r2SCAN run on ordered Sc0.5Al0.5N (space group P4/mmm, No. 123) (remark: doubtful) finished: lowest ω_opt(Γ) (< 0 if imaginary) = 171.2 cm⁻¹
CHGNet 0.3.0 (machine-learned potential) run on CaVO2Se (space group Amm2, No. 38) finished: lowest ω_opt(Γ) (< 0 if imaginary) = -330.6 cm⁻¹
PBEsol run on ThGa2 (space group P6/mmm, No. 191), +1.5% (0001) biaxial strain finished: lowest ω_opt(Γ) (< 0 if imaginary) = 43.99 cm⁻¹
PBEsol run on beta-Si3N4 (space group P63/m), -0.8% biaxial strain in the (10-10) plane finished: lowest ω_opt(Γ) (< 0 if imaginary) = 172.3 cm⁻¹, ε_∞ (isotropic average) = 4.304; vs expt.: unstrained Si3N4 (P63/m): electronic permittivity = 4